Calculated properties

FeNiAs4 (R-3m), (11-20) surface, 8.2 Å film | DFT-PBEsol (remark: doubtful) | density of electronic states g(E) within roughly 0.2 eV on either side of the Fermi level: 0.619 states/eV per atom
hexagonal Li11Mg (#187), cadmium atom occupying a lithium lattice site (site 4 of 6), 1 of 44 replaced | PET-OMAD-S (machine-learned potential) | substitutional energy: -0.62 eV
SnGe (P3m1), (11-20) surface, 8.6 Å film, hydrogen-capped | DFT-PBEsol | VBM depth below vacuum: 4.50 eV
rhombohedral LaNdH6 (#166), yttrium atom occupying a neodymium lattice site, 1 of 4 replaced | DFT-PBE | substitutional energy: 0.10 eV
tetragonal TiNbCu2(1 1 0) surface (#99), 6.6 Å thick film | DFT-PBEsol | density of electronic states g(E) within roughly 0.2 eV on either side of the Fermi level: 1.068 states/eV per atom
ScAlN2 (R3m), neutral F interstitial, 28-atom cell | DFT (LDA) | maximum atomic displacement in the host lattice: 0.134 angstrom
monoclinic Ge5SSe2Te2(0 1 0) surface (#8), 8.0 Å thick film | DFT (LDA) | VBM depth below vacuum: 4.93 eV
rhombohedral lithium aluminum disulfide (LiAlS2) (#160), (11-20)-oriented surface, 9.5 Å thick film | DFT-PBE | γ_surf: 0.31 J m⁻²
1T-hafnium(IV) selenide (#164), 2D sheet, 4-layer stack | HSE06@PBE | conduction band minimum below the vacuum level: 4.75 eV
WC-type molybdenum monophosphide | SevenNet-0 (machine-learned potential) | E_f: -0.64 eV per atom
AlN, sheet | DFT (r2SCAN) | conduction band minimum below the vacuum level: 2.09 eV
trigonal CuSb2AlTe5 (#156), neutral aluminum on the copper site, vs. pure elements, 36 atoms/cell | PET-OMAD-S (machine-learned potential) (remark: doubtful: it includes the strain energy of another functional's geometry) | E_f: -0.66 eV
tetragonal NaMgAs(0 0 1) surface (#129), 14.4 Å thick film | DFT-PBEsol (remark: doubtful: it includes the strain energy of another functional's geometry) | γ_surf: 0.29 J m⁻²
trigonal TiPtS2Se2 (#164), iron atom occupying a platinum lattice site, 1 of 4 replaced | PET-OMat-S (machine-learned potential) (remark: doubtful: it includes the strain energy of another functional's geometry) | substitutional energy: 0.48 eV
WTiS4 (Imma) | r2SCAN+D3(BJ) | E_f: -1.10 eV per atom
Fe2AlO4 spinel | DFT-PBEsol (remark: doubtful) | density of electronic states g(E) within roughly 0.4 eV on either side of the Fermi level: 0.456 states/eV per atom | spin polarisation in the vicinity of the Fermi level: -65.21 %
orthorhombic HfZrTi2O8(0 1 0) surface (#44), 10.1 Å thick film | MACE-MPA-0 (machine-learned potential) | γ_surf: 0.67 J m⁻²
rhombohedral ScGaO3 (#161) | DFT (LDA) | theoretical bandgap: 3.77 eV
orthorhombic WMoO6 (#31) | r2SCAN+rVV10 | compression modulus: 69 GPa
monoclinic InGaSe2 (#8), 2D sheet, 2-layer stack | PBE+D3(BJ) | theoretical direct band gap: 1.266 eV
tetragonal RuCuAl4(1 0 1) surface (#123), 6.7 Å thick film | DFT (LDA) (remark: doubtful: it includes the strain energy of another functional's geometry) | γ_surf: 1.54 J m⁻²
CdPbSn2Cl8, sheet | DFT-PBE | VBM depth below vacuum: 6.86 eV
rhombohedral calcium subnitride (Ca2N) (#166), (11-20)-oriented surface, 3.6 Å thick film | DFT (r2SCAN) | work function φ: 2.02 eV [measured: Ca2N (R-3m): work function 2.6 eV (plane perpendicular to the anionic electron layer)]
zinc-blende CdTe (F-43m), (110) surface, 7.0 Å film | HSE06@PBE | theoretical bandgap: 2.13 eV [measured: bulk CdTe (zinc blende, F-43m): band gap 1.5 eV]
rhombohedral Hf3Zr2N5 (#166) | DFT-PBEsol | cell length a: 3.192 angstrom | cell parameter along the c axis: 39.18 angstrom
rutile MgF2 (P42/mnm), (101) surface, 10.3 Å film | HSE06@PBE | theoretical direct band gap: 8.368 eV [measured: bulk MgF2 (P42/mnm): band gap 12.4 eV (reflectance)]
rhombohedral InGaO3 (#161) | DFT (r2SCAN) | E_f: -1.93 eV per atom
cubic Ta4Fe4Bi3Sb (#215) | rSCAN | effective mass of electrons: 0.38 m₀
monoclinic Ba2SrTi3O9 (#6), neutral titanium on the barium site (site 2 of 2), cell size N_atoms = 30 | hybrid DFT (HSE06) (remark: doubtful: the moment doesn't fit the electron count, so bands are partly filled on this k-mesh) | theoretical width of the largest electronic gap close to EF: 1.674 eV | theoretical energy of the lowest unoccupied state relative to the highest occupied state: 0.000 eV | total magnetic moment per cell: 1.5 μ_B | largest local magnetic moment (spin contribution): 0.792 μ_B
monoclinic Ga4SeS3 (#6), neutral native gallium interstitial, cell size N_atoms = 32 | PBE+D3(BJ) (remark: doubtful: the moment doesn't fit the electron count, so bands are partly filled on this k-mesh) | total magnetic moment per cell: 0.892 μ_B | largest local magnetic moment (spin contribution): 0.122 μ_B
rhombohedral Sc4Y2O9 (#146), neutral scandium on the yttrium site (7-fold site), vs. pure elements, 60 atoms/cell | DFT (r2SCAN) | E_f: 0.26 eV
AuCuSn2, (010)-cut slab, ~11 Å slab cut parallel to the {0001} planes of the hexagonal parent structure | DFT (r2SCAN) | work function φ: 4.56 eV